DFT results

GLLB-SC gives AlBN2 (space group P-4m2) (-0.75% biaxial strain in the (110) plane) a calculated min. direct gap of 5.302 eV. LC-ωPBE predicts that GeHfO8Sn2 (space group Cmm2) has a calculated min. direct gap of 9.348 eV. HSE06 predicts that Ag2O3Si (space group P2_1/c) has a calculated min. direct gap of 1.850 eV. B3LYP gives Cl2FRb (space group P4/mmm) (+1% uniaxial strain along [100], other dimensions held) a calculated min. direct gap of 4.237 eV, an elastic strain energy of 0.244 meV per atom and a uniaxial stress σ (positive in tension) of 0.267 GPa. optB88-vdW predicts that AlIn3N2PAs (space group P1) (-1% uniaxial strain along [001]) (remark: doubtful: the gap is so narrow that the bands may be crossed or inverted) has a calculated min. direct gap of 0.208 eV. vdW-DF3-opt2 gives Cs2F6Pb (space group P-3m1) (at 3 GPa) a calculated min. direct gap of 3.693 eV. HSE06 predicts that CSn (space group P4_2/mnm) (+1% uniaxial strain along [001]) (remark: doubtful: the pseudopotential, basis or grid may have caused an error) has a calculated min. direct gap of 2.487 eV. rSCAN gives ordered Hg0.25Zn0.75S (space group P-4m2) a calculated min. direct gap of 1.560 eV. revPBE0 gives Al3N6Sc2Y (space group P3m1) a calculated min. direct gap of 2.904 eV. HSE06 predicts that CdCu2SeSiTe3 (space group Cm) has a calculated min. direct gap of 1.265 eV and a hole eff. mass (directional harmonic avg.) of 0.248 m₀. HSE03 gives AgCuCo2O4 (space group P-6m2) (on the lattice of AgCuFe2O4) a calculated min. direct gap of 2.734 eV. PBE0 gives B2NP (space group P-4m2) (at 4 GPa) a calculated min. direct gap of 2.087 eV. vdW-DF-cx predicts that Mg2HfO4 (space group Fd-3m) has a calculated min. direct gap of 4.713 eV. r²SCAN+D3(BJ) gives AgHSe (space group Aem2) (+2% biaxial strain in the (100) plane) a calculated min. direct gap of 2.050 eV. HSE06+D3(BJ) predicts that Br6CuHfLi (space group R3) has a calculated min. direct gap of 3.558 eV. PBEsol predicts that AlB3N4 (space group P-43m) has a calculated min. direct gap of 3.437 eV. QSGW gives F2HK (space group P6_3/mmc) a calculated min. direct gap of 12.88 eV. HSE06 predicts that BiOPSr4 (space group I4mm) has a calculated min. direct gap of 1.747 eV. In the lab, CdZn3Se4 (alloy, F-43m) shows a band gap of 2.46 eV (film, 15 K, photoluminescence). optB88-vdW predicts that CdZn3Se4 (space group R3m) (+2.4% biaxial strain in the (11-20) plane, other dimensions held) has a calculated min. direct gap of 0.473 eV. HSE06 gives AlIrLi2O4 (space group P2/m) a calculated min. direct gap of 3.733 eV. Measurements on unstrained CuO2Sc (3-layer polytype, R-3m) find an optical gap of 3.88 eV (powder, UV-vis absorption spectra). r²SCAN gives rhombohedral CuO2Sc (-2.4% uniaxial strain along [0001]) a calculated min. direct gap of 2.534 eV. In experiments on unstrained AgInSe2 (chalcopyrite, I-42d), the band gap is 1.24 eV (direct). r²SCAN+D4 gives chalcopyrite AgInSe2 (space group I-42d) (-1.5% uniaxial strain along [110]) a calculated min. direct gap of 0.423 eV. HSE12s predicts that AsCa4OSb (space group I4mm) (+1.6% biaxial strain in the (100) plane, other dimensions held) has a calculated min. direct gap of 2.009 eV. revPBE0 predicts that MgLu2GeO6 (space group R3) has a calculated min. direct gap of 6.900 eV. r²SCAN+rVV10 gives F5GaIn2 (space group I4mm) a calculated min. direct gap of 2.901 eV. Experiment gives unstrained BaBiFMg (LaOAgS-type (1111) tetragonal, P4/nmm) a band gap of 0.9 eV (powder, diffuse reflectance). r²SCAN+D3(BJ) predicts that BaBiFMg (space group P4/nmm) (-2% biaxial strain in the (001) plane) has a calculated min. direct gap of 1.377 eV. HISS predicts that AgF6RbSi (space group P312) has a calculated min. direct gap of 6.365 eV. GW (G₀W₀@PBE) predicts that AlN3ScY (space group P3m1) (+2% uniaxial strain along [0001]) has a calculated min. direct gap of 2.335 eV. HSE03+SOC predicts that LiSr2AuO4 (space group P4/mmm) has a calculated min. direct gap of 2.879 eV, a hole eff. mass (directional harmonic avg.) of 1.416 m₀, a Hill-averaged shear modulus GH of 47.22 GPa, a modulus of elasticity (Hill average) of 121.6 GPa, an elastic modulus C11 of 248.5 GPa and an elastic modulus C12 of 46.40 GPa. HSE06 gives GaLi2Mg2O6Tl (space group C2) a calculated min. direct gap of 3.628 eV. vdW-DF-cx predicts that LuSF (space group P4/nmm) has a calculated min. direct gap of 1.229 eV. mTASK predicts that GeO8Si2Sn (space group Cmm2) has a calculated min. direct gap of 4.503 eV.